Q: What does r2SCAN meta-GGA give for ZrPd3 (I4/mmm)?
A: The bulk modulus is 182 GPa.

Task: estimate the r2SCAN meta-GGA result for Li3Zn4NbS8 (P-4).
Answer: bulk modulus 48 GPa

Task: estimate the r2SCAN meta-GGA result for chalcopyrite CuGaS2 (I-42d).
Answer: bulk modulus 86 GPa
Measurements on it find a bulk modulus of 94 GPa (chalcopyrite).

Q: What does r2SCAN meta-GGA give for HfO2 (hafnium(IV) oxide) (Pbcn)?
A: The bulk modulus is 191 GPa.
In experiments on HfO2 (PbCl2 type, Pnma), the bulk modulus is 340 GPa.

Q: What does r2SCAN meta-GGA give for Si9O17Te (P21)?
A: The bulk modulus is 18 GPa.

Task: estimate the r²SCAN+U+rVV10 result for CuV2F12 (P-1).
Answer: bulk modulus 25 GPa

Q: What does r²SCAN+rVV10 give for KC4Bi2Se (P2/m)?
A: The bulk modulus is 55 GPa.

Task: estimate the r2SCAN meta-GGA result for Lu2Hf3 (Cmme).
Answer: bulk modulus 68 GPa

Q: What does r2SCAN meta-GGA give for Sr3CuMgP2F3 (P-3m1)?
A: The bulk modulus is 68 GPa.

Q: What does r2SCAN meta-GGA give for Rb5AgP2 (R-3m)?
A: The bulk modulus is 19 GPa.

Q: What does r²SCAN+rVV10 give for BaPbS2 (C2/c)?
A: The bulk modulus is 38 GPa.

Task: estimate the r2SCAN meta-GGA result for Zn4TeSeS2 (I-4).
Answer: bulk modulus 66 GPa

Q: What does r2SCAN meta-GGA give for CuCdGaS3 (I-42d)?
A: The bulk modulus is 75 GPa.

Q: What does r2SCAN meta-GGA give for HfTi2N3 (C2/m)?
A: The bulk modulus is 271 GPa.

Q: What does r²SCAN+rVV10 give for KLiAgAsS4 (I-4)?
A: The bulk modulus is 36 GPa.

Task: estimate the r2SCAN meta-GGA result for Ru3B2 (P63/mmc).
Answer: bulk modulus 319 GPa

Task: estimate the r2SCAN meta-GGA result for CaB6 (calcium boride) (Pm-3m) (no spin).
Answer: bulk modulus 155 GPa
Experimentally, CaB6 (Pm-3m) has a bulk modulus of 170 GPa (powder, synchrotron XRD in a diamond anvil cell at room temperature).

Q: What does r²SCAN+rVV10 give for SrPdO3 (Pbca)?
A: The bulk modulus is 91 GPa.

Q: What does r2SCAN meta-GGA give for TaIrAu (Pnma)?
A: The bulk modulus is 253 GPa.

Task: estimate the r²SCAN+rVV10 result for HgIn6Te4 (P-1).
Answer: bulk modulus 36 GPa

Q: What does r2SCAN meta-GGA give for ordered Mg0.5Zn0.5O (R-3m)?
A: The bulk modulus is 179 GPa.

Q: What does r2SCAN meta-GGA give for La2GeS (R-3m)?
A: The bulk modulus is 64 GPa.

Q: What does r2SCAN meta-GGA give for CsMn6Ir4As2 (I4/mmm)?
A: The bulk modulus is 74 GPa.

Task: estimate the r²SCAN+rVV10 result for Y4Mg4ON2Se5BrF (P-1).
Answer: bulk modulus 81 GPa